According to DFT-PBE, Al3P2As [P3m1] (-0.75% uniaxial strain along [0001]) has a volume of 21.7 Å³/atom.

When Ti (P63/mmc) is measured, the shear modulus is 43.8 GPa (293 K), the Young's modulus is 105 GPa (293 K), the C11 is 162.4 GPa (single crystal, 300 K) and the C12 is 92 GPa (hcp, single crystal, 298 K). According to DFT-PBEsol, hcp Ti has a mean density of states in a window of roughly ±0.2 eV centred on EF of 1.068 states/eV per atom, an average Fermi velocity of 2.742 10⁵ m/s, a VRH shear modulus G of 45.08 GPa, a Young's modulus (Voigt–Reuss–Hill average) of 120.1 GPa, a C11 of 179.1 GPa and a C12 of 92.80 GPa.